[rVV10] Np2Se5 (001) surface (P42/nmc), 10.3 Å film: vacuum work function = 4.47 eV
[r²SCAN+SOC] Ta2MoGe2Si4 (C2), (001) surface, 6.6 Å film: vacuum work function = 4.13 eV
[r²SCAN] FeAl6 (Cmcm), Sc_Al (site 2 of 3), 1 in 24: substitutional energy = -0.50 eV
[GGA-PBEsol] PbAl2S4 (P4/nbm): cell volume per atom = 22.5 Å³/atom
[BLYP] MnHfSb2 (10-10) surface (P-3m1), 6.9 Å film: DOS near EF (about ±0.2 eV) = 0.618 states/eV per atom, spin polarization near the Fermi level = -3.16 %, largest local magnetic moment (spin contribution) = 3.558 μB
[SCAN+rVV10] Ti4Ta3NbC8 (C2/m): DOS near EF (about ±0.4 eV) = 0.289 states/eV per atom
[GGA-PBEsol] TaMo10 (C2/m), V_Mo⁰ (site 4 of 5), 33-atom cell, Ta-rich: formation energy = 3.39 eV
[r²SCAN] Ca4Sn3GeN8 (R-3m), V_Ca⁰ (site 1 of 2), 32-atom cell: calculated largest gap near EF = 1.954 eV, calculated ε(lowest unoccupied) − ε(highest occupied) = 0.000 eV
[HSE12] Pb2CdSe3 (10-10) surface (P-3m1), 3.6 Å film: ionisation energy = 5.00 eV
[HSE] Ti3Al (100) surface (I4/mmm), 3.9 Å film (remark: doubtful: it includes the strain energy of another functional's geometry): surface energy = 1.83 J/m2
[BEEF-vdW] Hf5TiN5 (C2/m), V_N⁰ (site 2 of 3), 33-atom cell: DOS near EF (about ±0.4 eV) = 0.412 states/eV per atom
[HSE] ζ-V4C3 (11-20) surface, 5.8 Å film: calculated band-gap energy = 0.00 eV
[r²SCAN] LaYO3 (P-6m2), As_O, 1 in 18: total magnetization of the cell = 1 μB, largest local magnetic moment (spin contribution) = 0.510 μB
[WC] Ta2Mo3 (R-3m), V_Mo⁰ (next to 4 Mo and 4 Ta), 35-atom cell, Ta-rich (remark: doubtful: it includes the strain energy of another functional's geometry): formation energy = 4.05 eV
[GGA-PBEsol] Y2Ir3AuSi4 (C222): lattice constant a = 5.815 Å, cell parameter along the b axis = 5.826 Å, lattice constant c = 9.914 Å
[GGA-PBEsol] Pd4P (110) surface (I41/a), 5.4 Å film: DOS near EF (about ±0.2 eV) = 0.467 states/eV per atom
[PET-MAD-S 1.6+D3(BJ) (machine-learned potential)] Cs2CuAuCl2Br4 (I4/mmm): cell volume per atom = 30.4 Å³/atom
[r²SCAN] PuCl3 (0001) surface (P63/m), 4.2 Å film (remark: doubtful): DOS near EF (about ±0.2 eV) = 1.207 states/eV per atom, spin polarization near the Fermi level = 100 %
[GGA-PBEsol] Ti2Ga (I4/mmm), Al_Ga, 1 in 9: DOS near EF (about ±0.4 eV) = 0.854 states/eV per atom
[MS2] FeCo2Si (Fm-3m): DOS near EF (about ±0.4 eV) = 0.651 states/eV per atom, spin polarization near the Fermi level = -50.50 %, largest local magnetic moment (spin contribution) = 2.921 μB [experiment: ordered moment = 2.6 μB (L2_1 full Heusler, for Fe, 300 K, XMCD at L2)]
[GGA-PBEsol] Co4AgAl5 (P4/mmm), In_Ag, 1 in 4: substitutional energy = 1.05 eV
[r²SCAN] Ba2HgAsBi (110) surface (Cmc21), 9.2 Å film: E_vac − E_CBM = 1.84 eV
[GGA-PBEsol] Hf2ZrNbN4 (P-6m2): cell volume per atom = 11.2 Å³/atom
[r²SCAN+D3(BJ)] SiGeBi2Te6 (P31m): direction-averaged hole mass mh (harmonic mean) = 0.601 m0, Voigt–Reuss–Hill shear modulus = 12.66 GPa, E_VRH = 32.06 GPa, alloy formation enthalpy from the P-31m parent compounds SiBiTe3 and GeBiTe3 = 0.002 meV atom⁻¹, ν (Hill average) = 0.266